| compound | space group | theory | atomic volume [Å³ per atom] | lab value |
|---|---|---|---|---|
| AuMnPt | Imm2 | PBE | 15.9 | - |
| AgTe2Y | P3m1 | r2SCAN+rVV10 | 31.3 | - |
| manganese(II) metavanadate | P4_2/mnm | r2SCAN | 9.6 | MnV2O6 (C2/m): volume 11.39 Å³/atom (diffraction) |
| BaCaSn | P4/nmm | r2SCAN | 39.0 | - |
| AlPt2Zn3 | Cmmm | r2SCAN | 17.4 | - |
| chalcostibite CuSbS2 | Pnma | PBE | 21.3 | volume 20.69 Å³/atom (diffraction) |
| CaSb2Zn2 | P-3m1 | r2SCAN | 25.5 | volume 25.50 Å³/atom (diffraction) |
| N6S4U5 | I4/mmm | r2SCAN | 15.1 | - |
| C3CaCo3La3 | Pmmm | r2SCAN | 20.3 | - |
| CsCuF4 | P4/nmm | r2SCAN | 15.7 | - |
| AlCo3NiSi3 | R3 | r2SCAN | 10.9 | - |
| C4O2S4 | P2_1/c | r2SCAN+D4 | 16.6 | volume 17.27 Å³/atom (293 K, diffraction) |
| CrHS2 | I4_1md | PBE | 16.4 | - |
| Cs2P4SiZn3 | C222 | r2SCAN | 23.9 | - |
| Cr2FeNaO8 | C2/m | r2SCAN | 13.3 | - |
| H6LiRb2Y | Fm-3m | PBE | 17.0 | - |
| Cu2S2Ti | P-3m1 | r2SCAN+rVV10 | 15.0 | - |
| CrGe3La | P6_3/mmc | PBE | 19.2 | volume 19.20 Å³/atom (295 K, diffraction) |
| FeP2Yb2 | Cmc2_1 | r2SCAN | 20.1 | - |
| BF4Hg | C2/m | HSE06 | 17.0 | - |
| LiNaO4V2 | Cm | r2SCAN+U | 10.1 | - |
| O6Pb2SbY | C2/c | r2SCAN | 14.5 | volume 14.33 Å³/atom (300 K, diffraction) |
| BaF6Re | R-3 | r2SCAN | 14.4 | - |
| MoN2Tc2 | R3m | r2SCAN | 10.8 | - |
| BaF4Pt | I4/mcm | r2SCAN | 17.6 | - |
| Cd2N9O3Re6 | R3 | r2SCAN | 12.6 | - |
| BaLi | Pm-3m | r2SCAN | 44.2 | - |
| BaCrF4 | C2/m | r2SCAN+U | 17.6 | - |
| CoCu2MnS4 | I-4 | r2SCAN | 17.9 | - |
| GdLiO6Ti2 | Pmc2_1 | r2SCAN+U | 11.0 | - |
| F6GdMnRb | P-3 | PBE | 15.1 | - |
| cobaltous sulfide | F-43m | r2SCAN+rVV10 | 18.7 | CoS (P63/mmc): volume 12.66 Å³/atom (diffraction) |